{"formula": "AuCoO2", "sg": "P63/mmc", "case": "-1.5% uniaxial strain along [0001]", "xc": "DFT (r2SCAN)", "volume [Å³ per atom]": 10.9}
{"formula": "Ti3Cu2In3", "sg": "P-62m", "case": "+1.6% biaxial strain parallel to (0001)", "xc": "DFT (PBEsol)", "strain normal to the (0001) plane [%]": -1.692}
{"formula": "delta′-Ti2N", "xc": "SevenNet-l3i5 (machine-learned potential)", "formation energy [eV per atom]": -1.36, "lab value": "Ti2N (P42/mnm): formation enthalpy = -397.4 kJ/mol (handbook value quoted as experimental)"}
{"formula": "Hf3NbN", "sg": "Pm-3m", "xc": "DFT (PBEsol)", "bulk modulus [GPa]": 177}